{"compound": "CoS", "space_group": "No. 216", "method": "r²SCAN", "formation energy [eV per atom]": -0.51, "observed": "CoS (P63/mmc): formation enthalpy -80.8 kJ/mol (298 K)"}
{"compound": "Yb2Sn2O7 pyrochlore", "method": "r²SCAN", "formation energy [eV per atom]": -2.64, "observed": "formation enthalpy -3008 kJ/mol (drop solution calorimetry with the oxides' enthalpies)"}
{"compound": "HfMoO4", "space_group": "No. 14", "system": "(010) face", "method": "r2SCAN+rVV10", "surface energy [J/m²]": 1.77}
{"compound": "YScO3", "space_group": "No. 73", "method": "an estimate of Ce³⁺'s light (PBEsol ΔSCF and a learned potential's force constants, scaled to measurement)", "estimated energy of Ce³⁺'s 5d-4f emission [eV]": 2.42}
{"compound": "Y3InN", "space_group": "No. 221", "system": "(210) face", "method": "r²SCAN", "work function [eV]": 3.23}
{"compound": "Nb9VO25", "space_group": "No. 82", "method": "r²SCAN", "volume [Å³ per atom]": 13.6}
{"compound": "La4GeTe3", "space_group": "No. 65", "method": "r²SCAN", "bulk modulus [GPa]": 56}
{"compound": "Sr2LaBiO6", "space_group": "P21/c", "system": "(001) surface", "method": "r²SCAN", "surface energy [J/m²]": 0.98}
{"compound": "AgZnInSe3", "space_group": "No. 8", "method": "r²SCAN", "density [g/cm³]": 5.55, "energy above competing phases [meV/atom]": 19, "cohesive energy [eV/atom]": 3.01}
{"compound": "AgScO2", "space_group": "P63/mmc", "method": "HSE06", "net magnetic moment [μB per atom]": 0.00}
{"compound": "Be2Sn2SbP3", "space_group": "No. 5", "method": "HSE06", "calculated least direct gap [eV]": 1.14, "calculated band gap with spin-orbit coupling [eV]": 0.93}
{"compound": "Ni2ZnSi2", "space_group": "P-3m1", "system": "(11-20) surface", "method": "r²SCAN", "adsorption energy of whole H2O in r2SCAN [eV]": -0.49}
{"compound": "Zr2Be2Pb", "space_group": "P4/mbm", "system": "(301) surface", "method": "r²SCAN", "work function [eV]": 3.78}
{"compound": "Sr2BN2I", "space_group": "No. 11", "method": "r²SCAN", "net magnetic moment [μB per atom]": 0.00}
{"compound": "Ca18Ga17SbSe18S27", "space_group": "No. 156", "method": "vdW-DF-cx", "volume [Å³ per atom]": 24.2}
{"compound": "Y8Al7VO24", "space_group": "No. 2", "method": "r²SCAN", "volume [Å³ per atom]": 10.3}
{"compound": "BaAg2SnS4", "space_group": "I222", "method": "an optimally tuned hybrid (PBE-based)", "tuned share of exact exchange at short range [%]": 27.7, "spread of the Wannier function that it's tuned on [Å²]": 2.40}
{"compound": "LiTbO2", "space_group": "Pnma", "method": "HSE06 (on a learned potential's structures, which DFT didn't relax again where its forces were small, with any size correction from that potential's own relaxations, and in HSE06's lattice)", "migration barrier for interstitial Cu along the easiest path, by HSE06 [eV]": 0.391}
{"compound": "Re3Se4Cl", "space_group": "P-1", "system": "gap: G0W0, wavelength: 589, thickness: 500", "method": "r2SCAN+rVV10 with independent particles and G0W0's gap, at 589 nm", "refractive index at 589 nm, if that lies below the direct gap": 4.03, "birefringence at 589 nm, if that lies below the direct gap": 0.754}
{"compound": "SrFe2O6", "space_group": "No. 162", "method": "r²SCAN", "density [g/cm³]": 4.44, "energy above competing phases [meV/atom]": -36, "cohesive energy [eV/atom]": 4.91}
{"compound": "BaSnO2", "space_group": "No. 14", "method": "r2SCAN+rVV10", "formation energy [eV per atom]": -2.26}
{"compound": "Zn3TeSe2", "space_group": "No. 9", "system": "P interstitial defect", "method": "r2SCAN+rVV10, against HSE06's band edges", "defect's acceptor level, above the valence-band top [eV]": 1.44}
{"compound": "SrAu2SnS4", "space_group": "No. 20", "method": "r²SCAN", "volume [Å³ per atom]": 24.7}
{"compound": "LaPt3Ga2", "space_group": "No. 191", "system": "(30-31) face", "method": "r²SCAN", "surface energy [J/m²]": 1.31}
{"compound": "Ba4Cu", "space_group": "R-3m", "method": "optB86b-vdW", "formation energy [eV per atom]": -0.02}
{"compound": "SrGa2S4", "space_group": "Fddd", "method": "an estimate of Ce³⁺'s light (r2SCAN+U ΔSCF and a learned potential's force constants, scaled to measurement)", "estimated energy of Ce³⁺'s 5d-4f emission [eV]": 2.88}
{"compound": "Cu16Fe8Si7AsSe32", "space_group": "No. 5", "method": "r²SCAN", "net magnetic moment [μB per atom]": 0.00}
{"compound": "chalcopyrite MgSnAs2", "method": "NEVPT2", "energy of Co²⁺'s ⁴T1(F) band [eV]": 0.887, "energy of Co²⁺'s ⁴T1(P) band [eV]": 2.36}
{"compound": "NbSeS", "space_group": "No. 62", "method": "r2SCAN+rVV10", "density [g/cm³]": 5.34, "energy above competing phases [meV/atom]": 12, "cohesive energy [eV/atom]": 5.30, "states at Fermi level [per eV per atom]": 0.40}
{"compound": "AgS2", "space_group": "No. 205", "method": "HSE06", "formation energy [eV per atom]": 0.04}
{"compound": "La2Rh2Zn15", "space_group": "No. 12", "system": "(001) face", "method": "r²SCAN", "remark": "on (001), next to La and Zn", "barrier to splitting gaseous H2 in r2SCAN [eV]": 0.08, "barrier to splitting adsorbed H2 in r2SCAN [eV]": 0.24, "transition-state energy for splitting H2 in r2SCAN [eV]": 0.08, "energy of H2's fragments side by side in r2SCAN [eV]": -0.69}
{"compound": "YMnB", "space_group": "No. 63", "system": "(010) face, slab: large", "method": "BEEF-vdW, on RPBE's structures", "adsorption energy of O by BEEF-vdW [eV]": -3.27}